Simulation summary

At the HSE06 level, La3Pd2Ge2 in Immm, no. 71 shows a V/N of 25.5 Å^3/atom.

When SnSe (Fm-3m) is measured, the volume is 27.27 Å³/atom (diffraction). According to MACE-MPA-0 (machine-learned potential), NaCl-type SnSe has a V/N of 27.6 Å^3/atom.

At the r2SCAN level, AgCuGa2Te2Se2 in C2, no. 5 shows a V/N of 26.1 Å^3/atom.

At the EAM (force field) level, Ta5WCo4 in P4/mmm, no. 123 shows a V/N of 14.8 Å^3/atom.

At the PBEsol level, Ba2Ga3Al4Ge in P-4m2, no. 115 shows a V/N of 22.1 Å^3/atom.

At the PET-MAD-S 1.6+D3(BJ) (machine-learned potential) level, BaTa2O6 in P-31m, no. 162 shows a V/N of 15.4 Å^3/atom.

At the MACE-MPA-0 (machine-learned potential) level, LaPd7As2 in I4/mmm, no. 139 shows a V/N of 18.0 Å^3/atom.

At the HSE06 level, HfTiIrAl8 in I4/mmm, no. 139 shows a V/N of 16.4 Å^3/atom.

At the EAM (force field) level, Pt2Pd5 in C2/m, no. 12 shows a V/N of 14.6 Å^3/atom.

According to MACE-MPA-0 (machine-learned potential), ordered Ba0.5Sr0.5O in Cmmm, no. 65 has a V/N of 26.2 Å^3/atom.

At the PBEsol level, Al5N3As2 in C2, no. 5 shows a V/N of 14.3 Å^3/atom.

According to PBEsol, CoPtCu2 in I4/mmm, no. 139 has a V/N of 12.3 Å^3/atom.

At the PET-OMat-S (machine-learned potential) level, AlGaS2Se in Cc shows a V/N of 25.5 Å^3/atom.

According to PBEsol, SrYSe2F in P4/nmm, no. 129 has a V/N of 23.5 Å^3/atom.

According to HSE06, ordered BeSiAs0.5P1.5 in Pm, no. 6 has a V/N of 17.1 Å^3/atom.

At the r2SCAN level, Sc2CrF8 in C2/m, no. 12 shows a V/N of 12.7 Å^3/atom.

At the HSE06 level, Li2Pb2S3 in C2/m, no. 12 shows a V/N of 23.2 Å^3/atom.

According to PET-OMat-S (machine-learned potential), Bi3Te2Se2 in C2/m has a V/N of 34.4 Å^3/atom.

According to r2SCAN-L, Cd2SnPbP3Sb in P1 has a V/N of 28.6 Å^3/atom.

According to r2SCAN, Pd4Au7 in P-1, no. 2 has a V/N of 16.6 Å^3/atom.

At the PET-OMat-S (machine-learned potential) level, La5Ir2Zn5 in C2/m, no. 12 shows a V/N of 25.2 Å^3/atom.

As measured, Co2B (I4/mcm) has a volume of 8.85 Å³/atom (diffraction). At the r2SCAN level, Co2B in I4/mcm, no. 140 shows a V/N of 8.6 Å^3/atom.

According to SevenNet-0 (machine-learned potential), ordered In0.4Ga0.2Al0.4As in C2, no. 5 has a V/N of 25.9 Å^3/atom.

At the r2SCAN level, Pt2Au in I4/mmm, no. 139 shows a V/N of 16.0 Å^3/atom.